| Formula | Space group | System | Method | Atomic volume [Å3/atom] | experimental value |
|---|---|---|---|---|---|
| Sn2S3Se | C2/m | - | r²SCAN+D3(BJ) | 24 | - |
| rhombohedral CuInSn2O6 | #146 | ε_[0001] = -3%, uniaxial | DFT-PBEsol | 12 | - |
| Fe3Sn4 | C2/m | at 4.5 GPa | DFT-PBEsol | 17 | - |
| cubic Ni2SiSe4 | #227 | - | DFT (LDA) | 18 | - |
| tetragonal Sb3S3O2 | #139 | (001) plane strained biaxially by -4.5% | r²SCAN+D3(BJ) | 18 | - |
| Na2Cd2GeSn | P-6m2 | - | DFT (r2SCAN) | 24 | - |
| rhombohedral Hg2Be3SSe4 | #160 | - | DFT-PBEsol | 21 | - |
| tetragonal VS | #109 | - | DFT (r2SCAN) | 13 | VS (P63/mmc): volume 14.21 Å³/atom (diffraction) |
| rhombohedral InGa6As3Sb4 | #160 | (0001) plane strained biaxially by -1% | DFT-PBEsol | 26 | - |
| 1T-TiSe2 | #164 | ε_[1-100] = -0.75%, uniaxial | vdW-DF | 24 | unstrained TiSe2 (P-3m1): volume 21.80 Å³/atom (diffraction) |
| KRbCd2Ir2Cl12 | C2 | +1% uniaxial strain along [100] | PET-OMat-S (machine-learned potential) | 30 | - |
| triclinic C24H22N2O4 | #2 | - | PET-OMat-S+D3(BJ) (machine-learned potential) | 9 | volume 9.49 Å³/atom (293 K, diffraction) |